Simulation summary

hybrid DFT (HSE06) predicts that ZrCo3B (Pm-3m) has a formation energy per atom of -0.08 eV per atom.
hybrid DFT (HSE06) gives Ta3N5 (Cmcm) a formation energy per atom of -1.15 eV per atom. Experimentally, it has a formation enthalpy of -849.8 kJ/mol (powder, high-temperature oxide melt drop solution calorimetry).
hybrid DFT (HSE06) predicts that HfZrTiN3 (P-6m2) (remark: doubtful: it includes the strain energy of another functional's geometry) has a formation energy per atom of -1.72 eV per atom.
hybrid DFT (HSE06) gives ScRhZn4 (F-43m) a formation energy per atom of -0.55 eV per atom.
DFT (PBEsol) predicts that Mg2Al (P63/mmc) has a formation energy per atom of 0.04 eV per atom.
rVV10 predicts that Sn4S6TeSe (P3m1) has a formation energy per atom of -0.40 eV per atom.
hybrid DFT (HSE06) predicts that V2PdN (R-3m) (remark: doubtful: it includes the strain energy of another functional's geometry) has a formation energy per atom of -0.76 eV per atom.
DFT (LDA) predicts that Ti3Ir2CuGaAl2 (Amm2) (remark: doubtful: it includes the strain energy of another functional's geometry) has a formation energy per atom of -0.70 eV per atom.